Simulation summary

We ran r²SCAN on lonsdaleite (C) (P63/mmc, no. 194) and found that its average volume per atom is 6 Å^3/atom. Experimentally, C (P63/mmc) has a volume of 5.66 Å³/atom (diffraction).

When ilmenite-type LiNbO3 is calculated with PW91, the average volume per atom is 11 Å^3/atom. As measured, LiNbO3 (R-3) has a volume of 11.26 Å³/atom (diffraction).